Q: What does HSEsol give for ScNiCu in Cmcm?
A: The computed VBM–CBM gap is 0.00 eV.

Task: estimate the DFT (LDA) result for a sheet of YPSe4 in P-1 (2 layers).
Answer: computed VBM–CBM gap 1.22 eV

Task: estimate the mBEEF result for Ag$_{2}$SiSTe$_{2}$ in Cmc2$_{1}$.
Answer: computed VBM–CBM gap 0.93 eV

Q: What does mBEEF give for Cs$_{2}$PbF$_{6}$ in P$\bar{3}$m1?
A: The computed VBM–CBM gap is 4.61 eV.

Q: What does hybrid DFT (HSE06) give for Be$_{2}$Zn$_{2}$TeS$_{3}$ in Cm?
A: The computed VBM–CBM gap is 2.11 eV.

Task: estimate the hybrid DFT (HSE06) result for the (11-20) surface of SrBeAsH in P3m1 (4.0 Å film).
Answer: computed VBM–CBM gap 2.33 eV

Q: What does DFT (PBEsol) give for the (110) surface of TiWN in I4$_{1}$md (4.5 Å thick layer)?
A: The computed VBM–CBM gap is 0.00 eV.

Task: estimate the HSE12s result for the (110) surface of AuSb in Fm$\bar{3}$m (4.0 Å thick layer).
Answer: computed VBM–CBM gap 0.00 eV

Q: What does HISS give for BaSr$_{2}$FeSn$_{2}$O$_{9}$ in P$\bar{3}$m1?
A: The computed VBM–CBM gap is 0.00 eV.

Experiment gives Cu3V2O8 (P-1) a band gap of 2.18 eV (powder, diffuse reflectance).
Q: What does DFT (r2SCAN) give for alpha-Cu3V2O8 in P-1?
A: The computed VBM–CBM gap is 0.74 eV.

Q: What does hybrid DFT (HSE06) give for the (100) surface of NaLi2AgI4 in I-42m (16.5 Å film)?
A: The computed VBM–CBM gap is 3.56 eV.

Q: What does hybrid DFT (HSE06) give for the (11-20) surface of HfZrSbAs in P-6m2 (5.8 Å film)?
A: The computed VBM–CBM gap is 0.00 eV.